First-principles data

| formula | symmetry | system | method | remark | result | experiment |
|---|---|---|---|---|---|---|
| 1:2 ordered perovskite Ba3MgTa2O9 | - | - | TASK | - | electron effective mass 0.78 m₀ | - |
| Cs2RuI6 | Fm-3m, No. 225 | - | LDA | - | electronic DOS in a window of about ±0.2 eV centered on the Fermi energy 0.944 states/eV per atom; spin polarization near EF -75.86 %; highest spin moment of any atom 1.312 Bohr magnetons | - |
| KAuSe | P4/nmm, No. 129 | - | HSE06 | - | computed band gap 0.47 eV | - |
| Li3LuAs2 | P-3m1, No. 164 | - | HSE06 | - | average volume per atom 16.8 Å^3/atom | - |
| C3H5N3O4 | Cc, No. 9 | at 6 GPa | DD-r²SCANH | - | computed band gap 6.18 eV | - |
| V3WGe8 | Immm, No. 71 | - | PET-OMat-S (machine-learned potential) | - | E_f -0.07 eV atom⁻¹ | - |
| Ca2PbO4 | I4/mmm, No. 139 | - | evGW0@r²SCAN | - | computed band gap 2.86 eV | Ca2PbO4 (Pbam): optical gap 2.94 eV (from a Tauc plot, at an unstated temperature, by diffuse reflectance, on a powder) |
| Ba5Bi2O2 | P4/mmm, No. 123 | - | LDA | doubtful: the gap is so narrow that the bands may be crossed or inverted | computed band gap 0.12 eV | - |
| SrOsF6 | R-3m, No. 166 | on the lattice of BaOsF6 | HSE06 | - | highest spin moment of any atom 1.252 Bohr magnetons | - |
| SrPdBr6 | R-3 | -1% uniaxial strain along [1-100] | r2SCAN | - | average volume per atom 30.7 Å^3/atom | - |
| Ir3Cu2 | R-3m | - | PBEsol | - | E_f 0.09 eV atom⁻¹ | - |
| NiAg2Cu4 | R3m, No. 160 | at 15 GPa | PBEsol | - | magnetic moment per atom 0.00 μB per atom | - |
| SrPdNiZn5 | Imm2, No. 44 | - | PBEsol | - | E_f -0.25 eV atom⁻¹ | - |
| TiS2Br2 | C2/m | - | PET-OMAD-S+D3(BJ) (machine-learned potential) | - | arithmetic mean of the Voigt and Reuss shear moduli 18.25 GPa; E_VRH 45.63 GPa; Hill-averaged Poisson ratio 0.250 | - |
| MgTl2Se4 | P-42m, No. 111 | - | PBEsol | - | arithmetic mean of the Voigt and Reuss shear moduli 14.00 GPa; E_VRH 36.15 GPa; C11 42.71 GPa; C12 27.12 GPa; C13 22.50 GPa | - |
| Ca2TiO4 | P4_122, No. 91 | +1.5% uniaxial strain along [001] | HSE06 | - | computed minimum vertical band gap 4.918 eV; strain energy 0.313 meV atom⁻¹; uniaxial stress σ (positive in tension) 0.773 GPa | - |
| Ca2CrO3I | P4/nmm, No. 129 | on the lattice of Ca2CrO3Br | rVV10 | - | electron effective mass 0.87 m₀ | - |
| Fe5Co4Si3 | Imm2, No. 44 | - | PBEsol+DMFT | - | long-time d-shell moment in the paramagnet (maximum over sites) 2.474 Bohr magnetons; largest instantaneous d-shell magnetic moment 2.697 Bohr magnetons | - |
| InAl5As4P2 | P3m1, No. 156 | at 2 GPa | PBEsol | - | E_onset (α = 10 μm⁻¹) 2.718 eV; spectral reflectance at 589 nm 33.22 %; real refractive index (589 nm) 3.720; k (589 nm) 0.075; real refractive index (193 nm) 1.156; k (193 nm) 2.650 | - |
| Pb3SnTe4 | C2/m, No. 12 | +1% biaxial strain in the (001) plane, other dimensions held | HSE06 | - | computed band gap 0.95 eV | - |
| Fe6GaTl | P4/mmm, No. 123 | -0.75% biaxial strain in the (001) plane | PBEsol | - | (001) out-of-plane strain 1.121 % | - |
| Fe2In3 | P-3m1, No. 164 | - | MACE-MPA-0 (machine-learned potential) | without LO-TO splitting | highest-frequency Γ mode without LO–TO splitting 207 cm-1 | - |
| C6H4BrNO | P2_1, No. 4 | - | r²SCAN+D4 | - | average volume per atom 12.0 Å^3/atom | volume 11.84 Å³/atom (100 K, diffraction) |
| Ta4InGa | C2/m, No. 12 | - | TM | doubtful: it includes the strain energy of another functional's geometry | E_f -0.03 eV atom⁻¹ | - |